First-principles data

compound & symmetry & system & experiment & theory & remark & result \\
\hline
SnGeS2 & P4/mmm & - & - & PBEsol & - & ρ_calc 4.956 g/cm3; average nearest-neighbor distance 2.774 angstrom; lattice parameter a 3.928 angstrom; length of lattice vector c 5.548 angstrom; average nearest-neighbor distance at the 6-coordinate S site 2.776 angstrom \\
Al₂GaP₃ & I-4m2, tetragonal & biaxially strained by +2% in the (100) plane, cell otherwise fixed & - & LDA & - & calculated minimum vertical band gap 1.642 eV \\
VCdAgO₄ & Pnma, orthorhombic & [001] axis strained uniaxially by -3.6% & - & PBE+U & - & average electron effective mass 0.94 m_e \\
CaSr₂Cl₆ & I4/mmm, tetragonal & - & - & PET-MAD-S 1.6 (machine-learned potential) & without LO-TO splitting & highest optical phonon frequency at Γ 290 1/cm \\
Bi₄Te₃Se₃ & - & ultrathin sheet, under an in-plane biaxial strain of +2.25% & - & PBE & - & average nearest-neighbor distance 2.997 angstrom; separation of the outermost nuclei along the surface normal 7.274 angstrom; minimum first-shell coordination distance d_min of Se 2.886 angstrom; longest Se–neighbour distance in the first coordination sphere 3.170 angstrom \\
Cd₂SeTe & P3m1, trigonal & - & - & bond-order (force field) & - & average volume per atom 30.7 Å³/atom \\
Sc₃GaZn₂O₈ & Cm, monoclinic & - & - & PBEsol & - & average electron effective mass 0.38 m_e \\
AgCNS & P63mc & - & - & PBEsol & - & calculated minimum vertical band gap 2.146 eV \\
hexagonal Li₃P & - & (0001) biaxial strain, ε = +1% & unstrained Li3P (P63/mmc): volume = 14.63 Å³/atom (167 K, diffraction) & PBE+D3 & - & average volume per atom 14.2 Å³/atom \\
HfSiO₄ & R-3m, rhombohedral & (0001) biaxial strain, ε = +0.75% & - & PET-MAD-S 1.6 (machine-learned potential) & - & strain energy per atom 1.069 meV atom⁻¹; mean in-plane stress (negative in compression) 0.997 GPa \\
CdSnZn2O4 & Imm2 & - & - & r²SCAN+rVV10 & - & calculated Eg 0.61 eV \\
AlGaLi₂Ge₂ & R3m, rhombohedral & - & - & PBEsol & doubtful: it includes the strain energy of another functional's geometry & formation energy per atom -0.29 eV/atom \\
Al₆CuRuMo & I4mm, tetragonal & - & - & PET-OMat-S (machine-learned potential) & without LO-TO splitting & highest optical phonon frequency at Γ 336 1/cm \\
Ti2MoCo & P2/m & - & - & PBEsol & - & formation energy per atom -0.11 eV/atom \\
Ta₅B₂Si & I4/mcm, tetragonal & lattice fixed to that of V₅B₂Si & - & WC & - & N(E) within ~0.4 eV of EF 0.347 states/eV per atom \\
CoRuV₂Si₂ & Pmn2₁, orthorhombic & - & - & r2SCAN & - & N(E) within ~0.4 eV of EF 0.769 states/eV per atom \\